{"formula": "AgF11PdV2", "sg": "P-1, triclinic", "xc": "PBE+U", "lattice parameter a [Å]": 5.668, "unit-cell parameter b [Å]": 5.674, "lattice parameter c [Å]": 7.539}
{"formula": "2H-SiC", "sg": "P63mc", "case": "started as wurtzite", "xc": "DFT (LDA)", "calculated direct band gap [eV]": 3.913, "experiment": "SiC (3C, F-43m): smallest direct gap 6.0 eV (298 K)"}
{"formula": "Pt2Si", "sg": "I4/mmm, tetragonal", "xc": "SevenNet-0 (machine-learned potential)", "remark": "doubtful; without LO-TO splitting", "highest Γ-point phonon frequency [1/cm]": 293}
{"formula": "AlGa5N6", "sg": "R3, rhombohedral", "case": "-0.5% uniaxial strain along [0001]", "xc": "DFT-r2SCAN", "calculated direct band gap [eV]": 2.744}
{"formula": "NbO6RuSr2", "sg": "I4/m, tetragonal", "xc": "optB86b-vdW", "net magnetization [Bohr magnetons per atom]": 0.1}
{"formula": "C8Si7Sn", "sg": "Cm, monoclinic", "case": "-1% biaxial strain in the (001) plane", "xc": "DFT-PBEsol", "me* [m₀]": 0.29}
{"formula": "Mg2Zn3O5", "sg": "I-4m2", "case": "+1.5% uniaxial strain along [001], other dimensions held", "xc": "rigid-ion Morse (force field)", "strain energy [meV atom⁻¹]": 1.287, "applied uniaxial stress (σ > 0 for tension) [GPa]": 2.311}
{"formula": "Co8GeN", "sg": "P-42m", "xc": "PET-OMat-S (machine-learned potential)", "frequency of the lowest Γ-point optical mode (negative values denote imaginary frequencies) [1/cm]": -63.51}
{"formula": "zinc-blende GeSi", "xc": "DFT-PBEsol", "energy per atom referenced to the Cc structure [meV atom⁻¹]": 4.85}
{"formula": "C4Gd2V", "sg": "Ibam, orthorhombic", "xc": "PBE+U", "net magnetization [Bohr magnetons per atom]": 1.8}
{"formula": "BiSbTe3", "case": "sheet, +0.5% biaxial strain in its plane", "xc": "PBE0@PBE", "remark": "doubtful", "electron affinity [eV]": 3.9}
{"formula": "CoSbTl", "sg": "Pna21, orthorhombic", "xc": "DFT-PBE", "lattice parameter a [Å]": 6.364, "unit-cell parameter b [Å]": 13.24, "lattice parameter c [Å]": 6.218}
{"formula": "InN6Sc4Y", "sg": "Cm, monoclinic", "xc": "PET-OMAD-S+D3(BJ) (machine-learned potential)", "bulk elastic modulus [GPa]": 194}
{"formula": "rhombohedral AgBiSe2", "xc": "DFT-PBE", "volume per atom [Å3/atom]": 25, "experiment": "volume 24.77 Å³/atom (diffraction)"}
{"formula": "CGe2Pb2Ta", "sg": "P3m1, trigonal", "case": "at 0.5 GPa", "xc": "SCAN", "density of states within about 0.2 eV of the Fermi energy [states/eV per atom]": 0.424}
{"formula": "Na2Cd3Se4", "sg": "P-43m", "xc": "DFT-PBEsol", "me* [m₀]": 0.11}
{"formula": "Al4As3P", "sg": "Amm2, orthorhombic", "xc": "DFT-PBE", "frequency of the lowest Γ-point optical mode (negative values denote imaginary frequencies) [1/cm]": 74.70}
{"formula": "FeIrP", "sg": "Amm2", "xc": "DFT-PBE", "d_max from Ir to its first coordination shell [Å]": 3.083}
{"formula": "Pd3Au3Sn2", "sg": "Pmm2", "case": "-2.4% biaxial strain in the (001) plane", "xc": "DFT-r2SCAN", "d_max from Pd to its first coordination shell [Å]": 3.109, "strain perpendicular to the (001) plane [%]": 4.540}
{"formula": "C2MnO6", "sg": "P21/c, monoclinic", "case": "spins ferromagnetic", "xc": "PBE+D3(BJ)", "formation energy per atom [eV per atom]": -1.4}
{"formula": "Mo2ReS8Ti", "sg": "P3m1, trigonal", "case": "+1% biaxial strain in the (0001) plane", "xc": "PBE+D3(BJ)", "net magnetization [Bohr magnetons per atom]": 0.0}
{"formula": "Ge3N8Sn3", "sg": "Cc, monoclinic", "xc": "DFT-PBE", "remark": "doubtful", "mh* (harmonic average over directions) [m₀]": 1.644}
{"formula": "t-Te", "xc": "DFT-r2SCAN", "volume per atom [Å3/atom]": 36, "experiment": "volume 33.94 Å³/atom (diffraction)"}
{"formula": "N5Nb2TiZr2", "sg": "R-3m, rhombohedral", "xc": "MACE-MPA-0 (machine-learned potential)", "formation energy per atom [eV per atom]": -1.4}
{"formula": "CaSn", "sg": "Cmcm", "xc": "rSCAN", "remark": "doubtful: it includes the strain energy of another functional's geometry", "formation energy per atom [eV per atom]": -0.7, "experiment": "formation enthalpy -38 kcal/mol (298 K)"}
{"formula": "Cd3MgS4", "sg": "Cmmm", "xc": "PET-OMat-S (machine-learned potential)", "formation energy per atom [eV per atom]": -0.7}
{"formula": "Ge6Se7Sn", "sg": "I4/mmm, tetragonal", "xc": "DFT-PBE", "formation energy per atom [eV per atom]": -0.2}
{"formula": "HfO5W", "sg": "Pmc21, orthorhombic", "xc": "PW91", "remark": "doubtful: it includes the strain energy of another functional's geometry", "formation energy per atom [eV per atom]": -2.7}
{"formula": "CoNiO2", "sg": "R-3m, rhombohedral", "case": "+1.2% biaxial strain in the (11-20) plane", "xc": "DFT-PBEsol", "net magnetization [Bohr magnetons per atom]": 0.2}
{"formula": "Ge3N8Si3", "sg": "C2, monoclinic", "case": "+2% biaxial strain in the (010) plane, other dimensions held", "xc": "DFT-PBEsol", "me* [m₀]": 0.32}
{"formula": "LaS8Ta2Y", "sg": "Cm, monoclinic", "xc": "HSE06+D3(BJ)", "calculated direct band gap [eV]": 1.308}
{"formula": "Ba2Cu3LuO6", "sg": "P4/mmm, tetragonal", "xc": "PET-MAD-S 1.6 (machine-learned potential)", "volume per atom [Å3/atom]": 15, "experiment": "volume 14.55 Å³/atom (diffraction)"}